Relaxed structures from a DFT study of Nb on Sb's site in Sb2S3 (Pnma)

They can include metastable forms and reference structures, such as a clean host or a free molecule. Learned potentials proposed many of the starting structures, and made any amorphous part.

A periodic cell (NbS36Sb23), relaxed in DD-RSH-CAM:
60
Lattice="0 0 -11.2231 0 -11.4668 0 -11.522 0 0" pbc="T T T"
S -10.491 -0.795 -10.872
Sb -5.723 -7.011 -10.562
Sb -1.872 -6.994 -10.54
Sb -9.593 -6.884 -10.463
S -2.209 -1.447 -10.19
S -5.976 -1.484 -10.11
S -1.702 -9.372 -9.691
S -9.743 -9.238 -9.674
S -5.755 -9.246 -9.535
Sb -4.003 -2.563 -8.992
Sb -11.182 -2.289 -9.02
S -7.707 -6.372 -8.785
S -3.712 -6.43 -8.793
S -11.511 -6.311 -8.757
Sb -7.906 -2.624 -8.756
S -7.734 -0.617 -7.298
S -3.889 -0.623 -7.307
S -11.416 -0.501 -7.28
Sb -11.477 -8.268 -7.15
Sb -7.652 -8.335 -7.202
Sb -3.777 -8.341 -7.166
S -5.767 -3.513 -6.458
S -1.894 -3.5 -6.537
S -9.567 -3.47 -6.446
S -9.552 -7.163 -5.994
S -5.704 -7.228 -6.032
S -1.885 -7.2 -5.911
Sb -1.938 -1.261 -5.621
Sb -5.728 -1.244 -5.572
Sb -9.583 -1.192 -5.542
Sb -7.631 -4.559 -4.786
Sb -3.784 -4.548 -4.76
Sb -0.049 -4.557 -4.75
S -7.657 -9.96 -4.554
S -11.479 -9.945 -4.557
S -3.785 -10.037 -4.5
S -3.817 -2.278 -3.819
S -0.005 -2.313 -3.785
S -7.644 -2.37 -3.71
Sb -5.724 -8.95 -3.268
Sb -1.867 -8.945 -3.253
Sb -9.567 -8.798 -3.336
S -9.619 -5.25 -3.057
S -5.701 -5.232 -3.024
S -1.913 -5.15 -2.998
S -5.752 -10.964 -1.767
S -9.671 -10.742 -1.792
Sb -9.593 -3.245 -1.653
S -1.747 -10.894 -1.613
Sb -5.768 -3.255 -1.501
Sb -1.911 -3.132 -1.381
S -11.433 -8.054 -1.129
S -3.815 -8.093 -0.994
S -7.631 -8.041 -1.005
S -7.698 -4.292 -0.266
S -3.806 -4.348 -0.216
S -11.467 -4.223 -0.209
Sb -7.696 -10.323 -0.083
Sb -3.821 -10.394 -0.014
Nb -11.49 -10.144 -0.021
